Computed values

With r2SCAN-L, we obtain for ordered Ge0.5Si3.5C (Imm2, no. 44) ([010], [001] shear strain component = +1.5%) a DOS within ~0.2 eV of E_F of 0.053 states/eV per atom.
With LDA (VWN), we obtain for In2IrSr (Cmcm, no. 63) a DOS within ~0.2 eV of E_F of 0.512 states/eV per atom.
Calculations on Ca4CuO5 (I4/m, no. 87) (in the Ca4AgO5 lattice) with SCAN+rVV10 yield a DOS within ~0.2 eV of E_F of 0.331 states/eV per atom, a spin polarization around the Fermi energy of -100 % and a largest local magnetic moment (spin contribution) of 0.581 μ_B.
With DFT-r2SCAN, we obtain for Cu2GaZr (P6_3/mmc, no. 194) a DOS within ~0.2 eV of E_F of 0.420 states/eV per atom.
With HSE12s, we obtain for Au3Pt4 (R3, no. 146) (in the Pt4Cu3 lattice) a DOS within ~0.2 eV of E_F of 0.420 states/eV per atom.
Calculations on ordered Mg0.5Cd0.5Pt2Ga (Cmmm, no. 65) with HSE03 yield a DOS within ~0.2 eV of E_F of 0.208 states/eV per atom.
With r2SCAN-L, we obtain for B4N2PSb (Cm, no. 8) (-2% equibiaxial strain in (100)) a DOS within ~0.2 eV of E_F of 0.111 states/eV per atom.
Calculations on CoAgRu6 (P2/m) with LDA (VWN) yield a DOS within ~0.2 eV of E_F of 1.115 states/eV per atom, a spin polarization around the Fermi energy of -16.96 % and a largest local magnetic moment (spin contribution) of 1.323 μ_B.
Calculations on diamond-cubic Ge with PBEsol+SOC yield a DOS within ~0.2 eV of E_F of 0.023 states/eV per atom.
With DFT-PBEsol, we obtain for In4IrLu5 (P4/mmm, no. 123) a DOS within ~0.2 eV of E_F of 0.660 states/eV per atom.
With optB88-vdW, we obtain for BiInS2 (C2/m, no. 12) a DOS within ~0.2 eV of E_F of 0.144 states/eV per atom.
Calculations on L21 AlCo2Ta (-1% equibiaxial strain in (001)) with MVS yield a DOS within ~0.2 eV of E_F of 0.206 states/eV per atom, a Fermi velocity averaged over the Fermi surface of 4.472 10⁵ m/s, a spin polarization around the Fermi energy of 99.22 % and a largest local magnetic moment (spin contribution) of 1.174 μ_B. As measured, unstrained AlCo2Ta (Fm-3m) has an ordered moment of 0.75 μB (for Co).